Calculated properties

- Ba2TiSnO6 in P4/mmm, -1% biaxial strain parallel to (110): GLLB-SC calculated band gap 3.8 eV
- Li2Mg2CS in P4mm: DFT (PBEsol) theoretical density 1.878 g/cm^3, mean nearest-neighbour distance 2.193 Å, cell parameter a 3.991 Å, cell parameter along the c axis 5.918 Å, mean distance between the Li site and its first-shell neighbors 2.848 Å
- CsGeBr2I in Amm2: MS2 calculated band gap 0.9 eV
- alpha-Sn in Fd-3m, +0.5% biaxial strain parallel to (001): DFT (PBEsol) average DOS within approximately ±0.2 eV of the Fermi level 0.066 states/eV per atom, energy difference ΔE with respect to the unstrained lattice 0.191 meV atom⁻¹, direction-averaged in-plane stress σip (positive for tension) 0.296 GPa
- InAl2Sb3 in I-4m2: GLLB-SC calculated minimum direct energy gap 1.600 eV
- NiPt in R-3m, +2% biaxial strain parallel to (0001): DFT (PBE) cell parameter a 2.768 Å, cell parameter along the c axis 12.57 Å, theoretical density 15.16 g/cm^3, mean nearest-neighbour distance 2.634 Å, distance from nickel to the closest atom in its first coordination shell 2.634 Å, first-shell Ni bond distance (max.) 2.768 Å
- ScNi2 in Fd-3m: rSCAN average volume per atom 13 Å³/atom; vs expt.: volume = 13.84 Å³/atom (diffraction)
- Zn2SSe in Cm: DFT (PBEsol) hole effective mass (harmonic mean over directions) 0.363 m0
- Sc2BiSbSe4Te2, nanosheet, in-plane strain: -1%, biaxial: HSE06 hybrid DFT (remark: doubtful) electron affinity χ 3.0 eV
- MgZn4O5 in R-3m: r²SCAN+D3(BJ) (remark: doubtful) hole effective mass (harmonic mean over directions) 1.111 m0
- Ge3N4 in P31c, -2% biaxial strain in the (0001) plane: DFT-LDA hole effective mass (harmonic mean over directions) 1.480 m0
- Sc2SeTe2, nanosheet, +2% in-plane uniaxial strain perpendicular to the shortest lattice vector: r2SCAN meta-GGA electron affinity χ 4.7 eV